DFT results

Ca1 Se1 Te4 Zn4 (Imm2) by PET-MAD-S 1.6+D3(BJ) (machine-learned potential) -> volume 29.3 Å³ per atom
LiCu2N2 (I4/mmm) by PET-OMat-S (machine-learned potential) -> volume 9.6 Å³ per atom
O5 Sc2 Sr2 (C2/m) by HISS -> volume 14.6 Å³ per atom
Ag4 Ru1 (R-3m) by rMS-RPBEl -> volume 16.4 Å³ per atom
Br3 Cl1 Hg1 Na2 (Cm) by r²SCAN -> volume 29.9 Å³ per atom
Al1 In3 Sb4 (R3m) by MS-PBEl -> volume 34.0 Å³ per atom
Hf2 N6 Ti3 V1 (P-3m1) by PET-MAD-S 1.6 (machine-learned potential) -> volume 10.1 Å³ per atom
AlSiP (P3m1) by PET-MAD-S 1.6 (machine-learned potential) -> volume 20.5 Å³ per atom
Ti6HfV2In3 (Cmmm) by r²SCAN -> volume 17.9 Å³ per atom
Cd2 Se1 Te3 Zn2 (Amm2) by MS-B86bl -> volume 30.6 Å³ per atom
As1 Cu3 (Pm-3m), pressurized to 3 GPa by rMS-RPBEl -> volume 12.5 Å³ per atom [measured: As1 Cu3 (P-3c1) at ambient pressure: volume = 13.48 Å³/atom (diffraction)]
Cd1 Mg6 Te8 Zn1 (P4/mmm) by GGA-PBEsol -> volume 25.6 Å³ per atom